Computed values

- titanium orthosilicate (Pmmm), (001) plane strained biaxially by -2%: rigid-ion Morse (force field) E_strain 14.30 meV atom⁻¹, average of the two in-plane principal stresses (tension taken as positive) -12.63 GPa
- kotulskite (palladium monotelluride): LDA volume per atom 20.4 Å³ per atom; vs experimental value: volume = 21.17 Å³/atom (diffraction)
- Hf5Al2C3 (R-3m): AM05 (remark: doubtful: it includes the strain energy of another functional's geometry) ΔEf -0.80 eV per atom
- In3Al3Sb2As4 (P3m1): r2SCANh calculated Eg (direct) 0.983 eV, median optical excitation energy 4.516 eV